When Sr$_{2}$Rh in Fm$\bar{3}$m is calculated with HISS, the computed band gap is 0.0 eV.
When Ca$_{2}$CuO$_{2}$Cl$_{2}$ in I4/mmm is calculated with HSEsol, the computed band gap is 0.0 eV. In experiments on it, the band gap is 2.0 eV (single crystal, 77 K, scanning tunnelling spectroscopy).
When HfInN$_{2}$ in P4/nmm is calculated with hybrid DFT (HSE06), the computed band gap is 0.0 eV.
When SrMg5TeSe5 in P1 is calculated with WC, the computed band gap is 1.8 eV.
When the (101) facet of WRu$_{5}$Al$_{4}$ in P4/mmm (11.7 Å film) is calculated with DFT (r2SCAN), the computed band gap is 0.0 eV.
When K$_{4}$AgAu$_{3}$C$_{8}$ in Fmmm is calculated with DFT (LDA), the computed band gap is 2.4 eV.
When the (110) facet of MgRuNiGa in F$\bar{4}$3m (4.2 Å film) is calculated with DFT (r2SCAN), the computed band gap is 0.0 eV.
When Zr$_{2}$TaTiO$_{8}$ in C222 is calculated with DFT-PBEsol, the computed band gap is 0.0 eV.
We ran sX-LDA on the (0001) surface of hexagonal LaBr3 in P63/m (6.7 Å film) and found that its computed band gap is 4.0 eV. In the lab, bulk LaBr3 (P63/m) shows a band gap of 5.9 eV.
We ran DFT-PBEsol on the (001) facet of lacunar spinel V$_{4}$GaS$_{8}$ in F$\bar{4}$3m (14.3 Å film) and found that its computed band gap is 0.0 eV. Experimentally, bulk V4GaS8 (cubic lacunar spinel, F-43m) has a band gap of 0.26 eV (single crystal, 300 K, infrared reflectivity).
When the (001) facet of BaMgO$_{2}$ in Pnma (12.0 Å film) is calculated with sX-LDA, the computed band gap is 4.0 eV.
We ran HSE12s on the (010) facet of Pb$_{2}$CdSSe$_{2}$ in Imm2 (8.9 Å film) and found that its computed band gap is 1.4 eV.
When NbVS$_{6}$ in P$\bar{1}$ is calculated with HSE06+D3(BJ), the computed band gap is 1.1 eV.
When GeAs$_{2}$ in Pbam is calculated with TM, the computed band gap is 0.8 eV. Experiment gives it a band gap of 1.06 eV (orthorhombic GeAs2 type).
We ran hybrid DFT (HSE06) on the (100) facet of MgZnO$_{2}$ in P$\bar{4}$m2 (8.1 Å film) and found that its computed band gap is 3.6 eV. In the lab, MgZnO2 (alloy, P63mc) shows a band gap of 4.5 eV (film).
When Ca2CuS3 in C2/m is calculated with hybrid DFT (HSE06), the computed band gap is 0.0 eV.
We ran HSEsol on the (0001) facet of HfGe$_{2}$ in P6$_{2}$22 (7.0 Å film) and found that its computed band gap is 0.0 eV. Experimentally, bulk HfGe2 (Cmcm) has a band gap of 0 eV (a metal, no gap).
We ran r²SCAN-L on Ba$_{2}$SH$_{2}$ in P$\bar{3}$m1 and found that its computed band gap is 2.3 eV.
When the (010) surface of AgGaSTe in Cc (12.7 Å film) is calculated with hybrid DFT (HSE06), the computed band gap is 2.2 eV.
When Zn$_{2}$NH in Fddd is calculated with GLLB-SC, the computed band gap is 1.7 eV.
We ran HSE12 on the (010) surface of CdHgZn2Te4 in Cm (4.4 Å film) and found that its computed band gap is 3.3 eV.
We ran hybrid DFT (HSE06) on Zr$_{2}$AuB$_{2}$ in Cmmm and found that its computed band gap is 0.0 eV.
When K$_{3}$NaAu$_{2}$As$_{2}$ in Pm is calculated with hybrid DFT (HSE06), the computed band gap is 1.3 eV.
We ran r²SCAN+D3(BJ) on a 2D sheet of RhSb$_{3}$S$_{8}$ in R$\bar{3}$m (1 layer) and found that its computed band gap is 0.0 eV.